Simulation summary

formula & symmetry & system & functional & atomic volume [Å3/atom] & observed \\
\hline
BaAg$_2$GeSe$_4$ & I222 & - & PBE & 27.9 & volume = 26.44 Å³/atom (diffraction) \\
SnRu$_2$Ge$_2$ & P-4c2 & - & r2SCAN & 16.8 & - \\
TiBN & Cmcm & - & r2SCAN & 8.5 & - \\
ThIn & Cmcm & - & r2SCAN & 30.3 & ThIn (Pbcm): volume = 29.22 Å³/atom (diffraction) \\
LiCuO2 & C2/m & - & HSE06 & 9.4 & - \\
iridium disulfide & Pnnm & - & r2SCAN & 16.7 & IrS2 (Pnma): volume = 16.54 Å³/atom (diffraction) \\
CuNi$_2$B & Cmcm & - & r2SCAN & 9.4 & - \\
Fe$_2$AgCl$_7$ & C2/c & - & r2SCAN+U+rVV10 & 21.6 & - \\
ordered CuIn$_{0.5}$Ga$_{0.5}$Se$_2$ & I-4 & - & HSEsol & 22.7 & - \\
Mn2PtS3Cl2 & P-3m1 & - & r2SCAN+rVV10 & 19.9 & - \\
CrCoSm$_2$O$_6$ & P2$_1$/m & - & r2SCAN & 10.9 & - \\
Ni2CoSe4 & C2/m & - & r2SCAN & 16.7 & - \\
Au$_3$La$_3$Sb$_4$ & I-43d & - & PBEsol & 25.6 & - \\
Cu$_2$Li$_3$SbO$_6$ & C2/m & - & r2SCAN & 9.7 & - \\
PtAc$_2$Si & Fm-3m & - & r2SCAN & 28.1 & - \\
silver bismuth sulfide & Fd-3m & - & PBEsol & 21.3 & AgBiS2 (P-3m1): volume = 22.79 Å³/atom (diffraction) \\
BiInAu & F-43m & - & r2SCAN & 26.6 & - \\
CrB-type ScSi & Cmcm & no spin & PBE & 18.1 & - \\
KAuSe & Cmcm & - & PBE & 32.4 & volume = 29.27 Å³/atom (diffraction) \\
CsCl-type thorium monotelluride & - & - & r2SCAN & 28.8 & volume = 28.02 Å³/atom (diffraction) \\
Hf2VAl3 & P63/mmc & - & r2SCAN & 17.4 & - \\
AlKH$_3$ & R-3m & - & r2SCAN & 20.2 & - \\
Ga$_5$V$_{11}$ & I422 & - & PBE & 14.1 & - \\
MoScCaO$_4$ & Imma & - & r2SCAN+U & 13.5 & - \\